GaSF in R3m, at 6 GPa; HSE06+D3 (remark: without LO-TO splitting); top optical phonon: 648 cm-1
In2GaAlSe4 in C2, +4.5% biaxial strain in the (001) plane, other dimensions held; PET-MAD-S 1.6 (machine-learned potential) (remark: doubtful: it relaxed to a cell whose proportions differ from the given one's by over 8%); energy relative to the unstrained cell: 17.56 meV/atom; mean in-plane stress, positive in tension: 1.995 GPa
C6 Mo3 Ti1 V2 in #156; PET-OMAD-S (machine-learned potential); bulk modulus: 301 GPa
Ag2 Ba1 Sn1 in #166; DFT (PBEsol); elastic constant C13: 21.02 GPa; elastic constant C33: 54.46 GPa; elastic constant C44: 14.73 GPa; Drude plasma energy (mean over directions): 4.167 eV; Drude plasma energy (in the basal plane): 4.798 eV; Drude plasma energy (along c): 2.457 eV
Ge3 Si4 Sn1 in #8, (001)-plane biaxial strain: -1%; DFT (r2SCAN) (remark: without LO-TO splitting); top optical phonon: 504 cm-1
Cl6 Rh1 Sr1 in #166; DFT (PBEsol) (remark: doubtful); spin polarisation near the Fermi level: -73.74 %
Cd6S4TeSe in Cm; PBEsol+D3(BJ); mean electron mass: 0.09 m_e
hafnon (hafnium orthosilicate); r2SCAN+SOC; volume: 11 Å³/atom; vs experiment: volume 10.73 Å³/atom (diffraction)
Ca2Au2PSb in P3m1; SevenNet-l3i5 (machine-learned potential); elastic constant C44: 16.85 GPa; Poisson's ratio (Hill average): 0.355; longitudinal speed of sound in a polycrystal: 3.191 km/s; transverse speed of sound in a polycrystal: 1.515 km/s; elastic Debye temperature: 176.6 K
HgZn3TeS3 in Cm; DFT (r2SCAN); calculated band gap: 0.7 eV
Br1 Cl2 I6 Sc3 in #8; rVV10; volume: 40 Å³/atom
Pb4 S1 Se2 Te1 in #8; GFN1-xTB (tight binding); volume: 26 Å³/atom
Cu1 Pd3 Sn2 in #123; DFT (PBEsol); energy of formation: -0.3 eV/atom
Ba2 Cd2 O2 Se1 Te1 in #156; HISS; calculated band gap: 2.0 eV
MgCdSnS3 in P3m1, +1% biaxial strain in the (11-20) plane; hybrid DFT (HSE06); lowest optical phonon at the zone centre (negative if imaginary): 48.15 cm⁻¹
Al2 In1 P2 Sb1 in #44; PET-OMat-S+D3(BJ) (machine-learned potential) (remark: without LO-TO splitting); top optical phonon: 433 cm-1